{"formula": "BeCaO2", "sg": "I-42d", "xc": "DFT-LDA", "median energy of the optical transitions [eV]": 9.428}
{"formula": "lanthanum iridium silicide LaIrSi", "sg": "P2_13", "case": "under an applied pressure of 2 GPa", "observed": "LaIrSi (P213) at ambient pressure: volume 21.47 Å³/atom (diffraction)", "xc": "OFR2", "volume [Å³/atom]": 21}
{"formula": "manganese silicide Mn3Si", "sg": "Pm-3n", "xc": "MACE-MPA-0 (machine-learned potential)", "shear modulus (Hill average) [GPa]": 104.6, "Young's modulus (Hill average) [GPa]": 257.1, "elastic constant C11 [GPa]": 332.0, "elastic constant C12 [GPa]": 71.18, "elastic constant C44 [GPa]": 90.22, "Poisson's ratio (Hill average)": 0.229}
{"formula": "LT-TiPtGe", "case": "uniaxial ε_[110] = +1.5%, ε⊥ = 0", "xc": "hybrid DFT (HSE06)", "mean distance to the nearest neighbour [Å]": 2.573, "shortest distance from Pt to its first shell of neighbours [Å]": 2.572, "longest distance from Pt to its first shell of neighbours [Å]": 2.589}
{"formula": "intermetallic Ni2CuAl5", "sg": "Imm2", "xc": "DFT-LDA", "density of states within about 0.2 eV of the Fermi level [states/eV per atom]": 0.385}
{"formula": "silver indium chloride AgIn2Cl7", "sg": "R-3m", "xc": "SevenNet-0 (machine-learned potential)", "lowest optical phonon at the zone centre (negative if imaginary) [cm⁻¹]": -61.91}
{"formula": "magnesium tin sulfide Mg2SnS4", "sg": "I-42m", "xc": "BLYP+D3(BJ)", "lowest optical phonon at the zone centre (negative if imaginary) [cm⁻¹]": 109.1}
{"formula": "PbMgLa2O5", "sg": "Immm", "xc": "rSCAN", "energy of formation [eV/atom]": -2.9}
{"formula": "barium tungsten oxide Ba3WO6", "sg": "Fm-3m", "case": "under an applied pressure of 5 GPa", "xc": "DFT (PBEsol)", "mean electron mass [m_e]": 0.64}
{"formula": "MoRu2Ni", "sg": "P4/mmm", "case": "+0.8% uniaxial strain along [100]", "xc": "DFT (PBEsol)", "density of states within about 0.2 eV of the Fermi level [states/eV per atom]": 0.695, "mean Fermi velocity [10⁵ m/s]": 4.446, "energy relative to the unstrained cell [meV/atom]": 0.797, "uniaxial stress, positive in tension [GPa]": 2.624}
{"formula": "C12H18Cd2Cl4N6S2", "sg": "P-1", "xc": "rVV10", "shear modulus (Hill average) [GPa]": 4.78, "Young's modulus (Hill average) [GPa]": 12.99, "Poisson's ratio (Hill average)": 0.361}
{"formula": "gadolinium ruthenium oxide Gd3RuO7", "sg": "Cmcm", "case": "biaxially strained by -2.25% in the (010) plane", "xc": "DFT (PBEsol)", "largest spin moment on one atom [μB]": 6.795, "energy relative to the unstrained cell [meV/atom]": 14.83, "mean in-plane stress, positive in tension [GPa]": -8.076}